Computed values

At the DFT-r2SCAN level, ZrTiO4 in Pmc21 shows a mean atomic volume of 18.5 Å³/atom. According to PET-OMAD-S (machine-learned potential), monoclinic YSc₂In₃AlGaN₈ in Cm, no. 8 has a mean atomic volume of 11.5 Å³/atom. At the PET-OMat-S (machine-learned potential) level, monoclinic Hf₄AuZn in C2/m, no. 12 shows a mean atomic volume of 20.2 Å³/atom. According to DFT-PBE, orthorhombic BST50 in Imm2, no. 44 has a mean atomic volume of 12.9 Å³/atom. According to DFT-PBE, orthorhombic TiVSi₂ in Pmm2, no. 25 has a mean atomic volume of 14.1 Å³/atom. At the DFT-PBEsol level, trigonal VBGe₂ in P3m1, no. 156 shows a mean atomic volume of 14.8 Å³/atom. At the DFT-PBE level, tetragonal lithium chloride in I4/mmm, no. 139 shows a mean atomic volume of 17.0 Å³/atom. As measured, LiCl (Fm-3m) has a volume of 17.00 Å³/atom (diffraction). At the DFT-PBE level, orthorhombic lanthanum tantalate in Cmc2₁, no. 36 shows a mean atomic volume of 14.0 Å³/atom. In the lab, LaTaO4 (Cmc21) shows a volume of 13.61 Å³/atom (diffraction). According to DFT-PBEsol, monoclinic Cd₃ZnTeSSe₂ in Cm, no. 8 has a mean atomic volume of 27.0 Å³/atom. According to DFT (LDA), 6H-cadmium(II) iodide in P3̄m1, no. 164 has a mean atomic volume of 32.8 Å³/atom. Experimentally, CdI2 (P3m1) has a volume of 35.45 Å³/atom (diffraction). At the DFT-PBE level, SrSc2HfGe2 in I4mm shows a mean atomic volume of 23.9 Å³/atom. According to SevenNet-0 (machine-learned potential), tetragonal CoNiSi₄ in P4/mmm, no. 123 has a mean atomic volume of 13.1 Å³/atom. At the DFT-PBEsol level, Na3LiCl4 in Pm-3m shows a mean atomic volume of 20.8 Å³/atom. According to DFT-r2SCAN, orthorhombic HfVN₂ in Pmmn, no. 59 has a mean atomic volume of 10.1 Å³/atom. At the MEAM (force field) level, FeNi2 in I4/mmm shows a mean atomic volume of 11.3 Å³/atom. According to DFT-PBE, cubic ZnMn₂S₄ in Fd3̄m, no. 227 has a mean atomic volume of 16.8 Å³/atom. According to PET-OMat-S (machine-learned potential), SnSe2 in Fd-3m has a mean atomic volume of 27.8 Å³/atom. Experiment gives SnSe2 (P-3m1) a volume of 25.64 Å³/atom (diffraction). According to DFT-PBE, W in Im-3m has a mean atomic volume of 16.1 Å³/atom. In the lab, W (Im-3m) shows a volume of 15.85 Å³/atom (diffraction). At the DFT-PBEsol level, Fe₂AlB₂ MAB phase shows a mean atomic volume of 8.9 Å³/atom. Experimentally, Fe2AlB2 (Cmmm) has a volume of 9.28 Å³/atom (diffraction). At the MACE-MPA-0 (machine-learned potential) level, Au2AgSn3 in P-6m2 shows a mean atomic volume of 24.0 Å³/atom. At the DFT-PBE level, Sr2FeNiO6 in P4/mmm shows a mean atomic volume of 11.3 Å³/atom. According to DFT-r2SCAN, monoclinic silicon dioxide in Cc, no. 9 has a mean atomic volume of 15.1 Å³/atom. Experimentally, SiO2 (Cc) has a volume of 14.65 Å³/atom (diffraction). At the DFT-PBEsol level, monoclinic HfTa₂Nb₂C₅ in Cm, no. 8 shows a mean atomic volume of 11.2 Å³/atom. At the DFT-PBEsol level, tetragonal ordered Si₂.₅Ge₀.₅C in P4̄2m, no. 111 shows a mean atomic volume of 14.7 Å³/atom. According to PBE+D3(BJ), hexagonal ZIS in P6₃mc, no. 186 has a mean atomic volume of 22.7 Å³/atom. Experiment gives it a volume of 22.63 Å³/atom (diffraction). According to MACE-MPA-0 (machine-learned potential), tetragonal NaAlSi in P4/nmm, no. 129 has a mean atomic volume of 20.4 Å³/atom. In the lab, NaAlSi (P4/nmm) shows a volume of 21.03 Å³/atom (diffraction). According to DFT-PBEsol, bcc potassium metal (remark: doubtful) has a mean atomic volume of 69.1 Å³/atom. In experiments on it, the volume is 72.23 Å³/atom (78 K, diffraction). According to MACE-MPA-0 (machine-learned potential), Sn3SiO8 in R-3 has a mean atomic volume of 10.4 Å³/atom. According to DFT-PBEsol, tetragonal Pd₄Se₃O in I4̄2m, no. 121 has a mean atomic volume of 18.4 Å³/atom. According to PET-OMAD-S (machine-learned potential), trigonal magnesium germanium nitride in P3m1, no. 156 has a mean atomic volume of 12.0 Å³/atom. According to MACE-MPA-0 (machine-learned potential), hcp Tb in P63/mmc (remark: not the ground state) has a mean atomic volume of 32.1 Å³/atom. In the lab, Tb (P63/mmc) shows a volume of 31.97 Å³/atom (diffraction). According to PET-OMat-S (machine-learned potential), LiZrSiP in P4/nmm has a mean atomic volume of 15.8 Å³/atom.